compound	symmetry	case	method	theoretical bandgap [eV]	measured
PbFCl-type LaSeF	P4/nmm	-	SCAN0	2.97	band gap = 2.3 eV (powder, diffuse reflectance)
WTiS$_{2}$Te$_{2}$	P$\bar{6}$m2	+2% strain applied along the [11$\bar{2}$0] axis	HSEsol	0.00	-
h-BN	-	+1.5% strain applied along the [1$\bar{1}$00] axis	DFT (LDA)	3.95	unstrained BN (hexagonal (α-BN), P63/mmc): band gap = 6.0 eV (approximate)
SnCuLaS$_{3}$	Ama2	-	hybrid DFT (HSE06)	1.99	-
Ga2AlN2As	P3m1	-	DFT (LDA)	0.00	-
delafossite LuAgO2	R-3m	-	DD-RSH-CAM	4.44	-
ReNb$_{2}$ZrS$_{8}$	P3m1	-0.8% biaxial strain parallel to (0001)	DFT (LDA)	0.00	-
TiBa$_{3}$Se$_{5}$	I4/mcm	lattice parameters set to Ba$_{3}$SiSe$_{5}$ values	hybrid DFT (HSE06)	1.78	-
ZnMg$_{5}$	R32	-	LDA (VWN)	0.00	-
NaHf2N3	P-3m1	-	hybrid DFT (HSE06)	2.99	-
MgGeN2	P3m1	-2% uniaxial strain along [0001]	DFT (r2SCAN)	0.61	MgGeN2 (Pna21): band gap = 4.28 eV (film, optical transmittance)
Ga$_{3}$RhY$_{3}$Si$_{2}$	P$\bar{6}$2m	-	hybrid DFT (HSE06)	0.00	-
In$_{2}$YNaBr$_{6}$	R3	sheared by +3.6% between the [0001] and [11$\bar{2}$0] axes	DFT (LDA)	3.24	-
IrTiZr	Imma	-	hybrid DFT (HSE06)	0.00	-
GaTi$_{4}$C$_{2}$Se	P$\bar{6}$m2	-	DFT (PBEsol)	0.00	-
B20 AlPt	-	+3.6% [111] uniaxial strain, lateral dimensions fixed	DFT (r2SCAN)	0.00	unstrained AlPt (P213): band gap = 0 eV (a metal, no gap)
SnSrBa	P4/nmm	-	DFT (PBEsol)	0.00	-
SnSrN$_{2}$	I$\bar{4}$2d	-	DD-r²SCANH+SOC	2.64	-
Y2RuCo3	R-3m	-	HISS	0.00	-
NbTi$_{3}$Hf$_{2}$N$_{6}$	P$\bar{3}$m1	-	DFT (PBEsol)	0.00	-
CoNi$_{6}$Sb	P$\bar{6}$m2	-	DFT (LDA)	0.00	-
MgB$_{2}$GeN$_{4}$	I$\bar{4}$2m	-2.4% strain applied along the [100] axis	HISS	5.00	-
Mg$_{4}$RbAs$_{3}$	P4/mmm	lattice parameters set to RbMg$_{4}$Sb$_{3}$ values	hybrid DFT (HSE06)	1.44	-
ordered Ga$_{0.75}$Al$_{0.25}$N	R$\bar{3}$m	lattice parameters set to Sc$_{3}$AlN$_{4}$ values	HSE03	1.37	Ga0.75Al0.25N (alloy): optical gap = 4.2 eV (film, nanostructure, 10 K, approximate absorption edge, waveguide layer in GaN quantum dot heterostructure, photoluminescence excitation)
GaZn$_{2}$YMg	I$\bar{4}$m2	-	r²SCAN-L	0.00	-
KAlS2	C2	-	DFT (r2SCAN)	3.89	-
rhombohedral Al4C3	R-3m	-	M08-HX	4.60	band gap = 2.3 eV (single crystal, optical absorption)
AgNaGe$_{2}$H$_{6}$	Pm	-	r²SCAN+D3(BJ)	2.12	-
PbZnCs$_{2}$Cl$_{6}$	Fm$\bar{3}$m	-	hybrid DFT (HSE06)	3.56	-
La$_{3}$Ca$_{3}$As$_{2}$PS$_{3}$	Cm	-	HISS	1.54	-
Nb2AsP	R3m	on the lattice of Hf2AsP	hybrid DFT (HSE06)	0.00	-
ordered BaScAgSe$_{0.5}$S$_{2.5}$	Cm	-	DFT (r2SCAN)	0.87	-